With BLYP, we obtain for CdCeCsSe$_3$ (No. 63) a formation energy per atom of -1.45 eV/atom.
Calculations on SmRh2 (Fd-3m) with HSEsol yield a formation energy per atom of -0.84 eV/atom. Experiment gives it a formation enthalpy of -196.5 kJ/mol (direct synthesis calorimetry at 1273 K).
Calculations on hexagonal Laves phase Os$_2$La with r2SCAN+rVV10 yield a formation energy per atom of -0.04 eV/atom.
Calculations on B2 RhSc with vdW-DF2 yield a formation energy per atom of -1.10 eV/atom. When it is measured, the formation enthalpy is -189 kJ/mol.